Benchmark for Tb9Sb5O5 (P4/n)

### Volume
| source | value | notes |
|---|---|---|
| expt. | 22.62 Å³/atom | 296 K, diffraction |
| DFT-r2SCAN | 22.82 Å³/atom | calculated |